Calculated properties

We ran DFT (r2SCAN) on BaZnSbH (P3m1) and found that its volume is 23.5 Å³ per atom. We ran rev-vdW-DF2 on BaHSCl (C2/m) and found that its volume is 27.4 Å³ per atom. We ran DFT (r2SCAN) on PtPdMgLi (F-43m) and found that its volume is 14.2 Å³ per atom. We ran r2SCAN+D4 on PtLuAs (F-43m) and found that its volume is 20.2 Å³ per atom. When NaGeH(OH) (R-3m) is calculated with r2SCAN+rVV10, the volume is 13.7 Å³ per atom. We ran DFT (r2SCAN) on PdMnGe (P-62m) and found that its volume is 15.4 Å³ per atom. In experiments on it, the volume is 15.17 Å³/atom (diffraction). We ran r2SCAN+rVV10 on BiLiO2 (P21/m) and found that its volume is 13.9 Å³ per atom. In experiments on BiLiO2 (Ibam), the volume is 14.51 Å³/atom (diffraction). When Nb3Hf2 (I4/mmm) is calculated with DFT-PBE, the volume is 19.7 Å³ per atom. We ran DFT (r2SCAN) on AuPdAc (P63/mmc) and found that its volume is 25.4 Å³ per atom. When TaLaBa2O6 (R-3) is calculated with hybrid DFT (HSE06), the volume is 16.1 Å³ per atom. When alpha-GaLiO2 (R-3m) is calculated with r2SCAN+rVV10, the volume is 8.7 Å³ per atom. When GaLiO2 (Pna21) is measured, the volume is 10.75 Å³/atom (diffraction). When LiTe2 (P-3m1) is calculated with r2SCAN+rVV10, the volume is 25.6 Å³ per atom. We ran DFT (r2SCAN) on NiZrSi3 (Cmmm) and found that its volume is 14.9 Å³ per atom. When Sr3O4 (Imm2) is calculated with DFT (r2SCAN), the volume is 16.6 Å³ per atom. We ran r2SCAN+rVV10 on BiPb2CsS4 (R-3m) (spin polarisation off) and found that its volume is 28.6 Å³ per atom. When Sc2BCl2 (P-3m1) is calculated with r2SCAN+rVV10, the volume is 19.1 Å³ per atom. We ran r2SCAN+D3 on BaN2 (I4/mmm) and found that its volume is 18.2 Å³ per atom. When BaN2 (C2/c) is measured, the volume is 18.39 Å³/atom (295 K, diffraction). When ordered Hf0.5Ti0.5N (I41/amd) is calculated with DFT-PBE, the volume is 10.8 Å³ per atom. We ran r2SCAN+rVV10 on TiNaKO3 (Cmcm) and found that its volume is 14.2 Å³ per atom. When YB2C2 (Pbcn) is calculated with DFT (r2SCAN), the volume is 11.1 Å³ per atom. We ran DFT (r2SCAN) on Cu3BaLi5 (P6/mmm) and found that its volume is 23.1 Å³ per atom. When ZrSiTe (P4/nmm) is calculated with rev-vdW-DF2, the volume is 21.7 Å³ per atom. Experiment gives ZrSiTe (P4/nmm) a volume of 21.66 Å³/atom (295 K, diffraction). When Li2WO4-IV (C2/c) is calculated with DFT (r2SCAN), the volume is 10.3 Å³ per atom. In the lab, it shows a volume of 10.36 Å³/atom (diffraction). We ran DFT (r2SCAN) on PdSb2 (Fm-3m) and found that its volume is 23.9 Å³ per atom. As measured, PdSb2 (Pa-3) has a volume of 22.45 Å³/atom (diffraction). When AcOBr (P4/nmm) is calculated with DFT (r2SCAN), the volume is 23.5 Å³ per atom. When it is measured, the volume is 22.62 Å³/atom (diffraction). When CuNb4Ti (P4/nmm) is calculated with DFT (r2SCAN), the volume is 16.8 Å³ per atom. When BeLi2B (P-3m1) is calculated with DFT-PBE, the volume is 13.3 Å³ per atom. We ran r2SCAN+rVV10 on NiAs-type NiTe and found that its volume is 18.0 Å³ per atom. When NiTe (P63/mmc) is measured, the volume is 18.15 Å³/atom (diffraction). We ran DFT (r2SCAN) on K2TeSe2 (Cmc21) and found that its volume is 32.5 Å³ per atom. We ran DFT (r2SCAN) on VMoN2 (P63/mmc) and found that its volume is 9.5 Å³ per atom. We ran hybrid DFT (HSE06) on CdCa2As2 (Cmc21) and found that its volume is 25.7 Å³ per atom. Experimentally, it has a volume of 25.44 Å³/atom (296 K, diffraction). When SnZnCa (P63mc) is calculated with DFT (r2SCAN), the volume is 23.6 Å³ per atom. In experiments on SnZnCa (P63mc), the volume is 23.86 Å³/atom (diffraction).